Calculations on a neutral Ti-on-Nb antisite in TiNbMoGa [P4mm] (32-atom cell) with DFT (PBEsol) yield a mean density of states in a window of roughly ±0.4 eV centred on EF of 0.542 states/eV per atom.
Calculations on WTiC2 [No. 157] with r2SCAN+rVV10 yield a mean density of states in a window of roughly ±0.4 eV centred on EF of 0.407 states/eV per atom.
With WC, we obtain for a Pb-on-In substitution (Pb_In) (site 3 of 3) in Au2In3Sb [No. 115] (Pb doping level: 16.7%) a mean density of states in a window of roughly ±0.4 eV centred on EF of 0.380 states/eV per atom.
With SCAN+rVV10, we obtain for the neutral Ne interstitial (Ne_i) in Mg6In2N [No. 123] (calculated in a cell of 36 atoms) a mean density of states in a window of roughly ±0.4 eV centred on EF of 0.313 states/eV per atom.
Calculations on a Bi-on-Ta substitution (Bi_Ta) in A15 Ta3Sn (1 of 24 replaced) with hybrid DFT (HSE06) yield a mean density of states in a window of roughly ±0.4 eV centred on EF of 0.541 states/eV per atom.
Calculations on a N-on-O substitution (N_O) (site 1 of 4) in LiYbW2O8 [No. 13] (1 of 32 replaced) with EV93 yield a mean density of states in a window of roughly ±0.4 eV centred on EF of 0.122 states/eV per atom.
With rMS-RPBEl, we obtain for a neutral Zr vacancy (V_Zr) (17-fold site) in Zr5Ge3O [No. 193] (calculated in a cell of 36 atoms) a mean density of states in a window of roughly ±0.4 eV centred on EF of 0.422 states/eV per atom.
Calculations on Cr3Co [No. 223] with DFT (PBEsol) yield a mean density of states in a window of roughly ±0.4 eV centred on EF of 1.354 states/eV per atom, a DOS spin polarization near EF of -2.07 % and a highest spin moment of any atom of 0.686 μB.
Calculations on an Ir-on-W substitution (Ir_W) in tungsten hemiboride (W2B) [No. 140] (1 of 16 replaced) with DFT (PBEsol) yield a mean density of states in a window of roughly ±0.4 eV centred on EF of 0.502 states/eV per atom.
Calculations on ordered In0.2Ga0.8P0.4Sb0.6 [No. 8] with HISS (remark: doubtful: the average over energy may be far from the value at the Fermi level itself, and can even change the other way) yield a mean density of states in a window of roughly ±0.4 eV centred on EF of 0.005 states/eV per atom.
With BEEF-vdW, we obtain for In5Sn2Bi5 [No. 12] a mean density of states in a window of roughly ±0.4 eV centred on EF of 0.515 states/eV per atom.
With GFN1-xTB (tight binding), we obtain for neutral antisite W on the Se sublattice (W_Se) (site 3 of 3) in W3VS5Se3 [No. 6] (calculated in a cell of 24 atoms) (remark: doubtful: it relaxed to a cell whose proportions differ from the given one's by over 8%) a mean density of states in a window of roughly ±0.4 eV centred on EF of 0.376 states/eV per atom.
Calculations on Y8CSe3S4 [No. 166] with hybrid DFT (HSE06) yield a mean density of states in a window of roughly ±0.4 eV centred on EF of 0.299 states/eV per atom.
With DFT (PBEsol), we obtain for V2MoIr [No. 225] a mean density of states in a window of roughly ±0.4 eV centred on EF of 1.134 states/eV per atom.
With hybrid DFT (HSE06), we obtain for a Ni-on-Pd substitution (Ni_Pd) in Pd2Cu3 [No. 12] (1 of 12 replaced) a mean density of states in a window of roughly ±0.4 eV centred on EF of 0.234 states/eV per atom.
With r2SCAN+rVV10, we obtain for a N-on-Se substitution (N_Se) (next to 2 Cu and 2 Ge) in orthorhombic copper germanium selenide [No. 44] (1 of 15 replaced) a mean density of states in a window of roughly ±0.4 eV centred on EF of 0.253 states/eV per atom.
With DFT (LDA), we obtain for a neutral Sc vacancy (V_Sc) (12-fold site) in Sc4ZrCu [No. 123] (calculated in a cell of 24 atoms) a mean density of states in a window of roughly ±0.4 eV centred on EF of 1.433 states/eV per atom.
With LAK, we obtain for ScTiSnN [No. 186] a mean density of states in a window of roughly ±0.4 eV centred on EF of 0.462 states/eV per atom.
With DFT (r2SCAN), we obtain for a neutral W vacancy (V_W) in TiWB2 [No. 38] (calculated in a cell of 28 atoms) a mean density of states in a window of roughly ±0.4 eV centred on EF of 0.275 states/eV per atom.
With DFT (PBEsol), we obtain for a neutral O vacancy (3-fold site) in Ca5Bi3O12 [P-62m] (40-atom cell) a mean density of states in a window of roughly ±0.4 eV centred on EF of 0.130 states/eV per atom.
With hybrid DFT (HSE06), we obtain for Y7Ni2Se2 [No. 44] a mean density of states in a window of roughly ±0.4 eV centred on EF of 0.617 states/eV per atom.
With hybrid DFT (HSE06), we obtain for a neutral native As interstitial (As_i) in CaLaPd5As2 [No. 123] (calculated in a cell of 36 atoms) a mean density of states in a window of roughly ±0.4 eV centred on EF of 0.290 states/eV per atom.
Calculations on a Co-on-Cu substitution (Co_Cu) in Ca2YCu2 [No. 127] (1 of 12 replaced) with DFT (r2SCAN) yield a mean density of states in a window of roughly ±0.4 eV centred on EF of 0.711 states/eV per atom.
Calculations on Y3Mn4Sn4 [No. 71] with hybrid DFT (HSE06) yield a mean density of states in a window of roughly ±0.4 eV centred on EF of 0.417 states/eV per atom, a DOS spin polarization near EF of -57.21 % and a highest spin moment of any atom of 4.278 μB.
With hybrid DFT (HSE06), we obtain for a Rh-on-Cr substitution (Rh_Cr) in AlB2-type chromium diboride [No. 191] (1 of 8 replaced) a mean density of states in a window of roughly ±0.4 eV centred on EF of 0.189 states/eV per atom, a DOS spin polarization near EF of 1.56 %, a net spin magnetisation per cell of 17.26 μB and a highest spin moment of any atom of 2.588 μB.
Calculations on RhPd8 [I4/mmm] with r2SCAN+SOC yield a mean density of states in a window of roughly ±0.4 eV centred on EF of 1.702 states/eV per atom.
Calculations on neutral antisite Sc on the Rh sublattice (Sc_Rh) in Sc2Rh4Cu2B [No. 139] (calculated in a cell of 36 atoms) with HISS yield a mean density of states in a window of roughly ±0.4 eV centred on EF of 0.195 states/eV per atom.
With DFT (r2SCAN), we obtain for NbVRh2In [No. 107] (remark: doubtful: the average over energy may be far from the value at the Fermi level itself, and can even change the other way) a mean density of states in a window of roughly ±0.4 eV centred on EF of 0.744 states/eV per atom.
Calculations on Heusler NbCo2Al [Fm-3m] with hybrid DFT (HSE06) yield a mean density of states in a window of roughly ±0.4 eV centred on EF of 0.301 states/eV per atom and a highest spin moment of any atom of 1.441 μB. When NbCo2Al (Fm-3m) is measured, the ordered moment is 0.67 μB (for Co).
Calculations on V4CrFe3 [No. 123] with r2SCAN+rVV10 (remark: doubtful) yield a mean density of states in a window of roughly ±0.4 eV centred on EF of 0.657 states/eV per atom, a DOS spin polarization near EF of 10.65 % and a highest spin moment of any atom of 2.598 μB.
With BEEF-vdW, we obtain for LaCr2Si2C [P4/mmm] (remark: doubtful: a missing or small moment may come from starting with too little spin, or none) a mean density of states in a window of roughly ±0.4 eV centred on EF of 0.746 states/eV per atom.
With hybrid DFT (HSE06), we obtain for Ag3GeS4 [No. 31] a mean density of states in a window of roughly ±0.4 eV centred on EF of 0.514 states/eV per atom.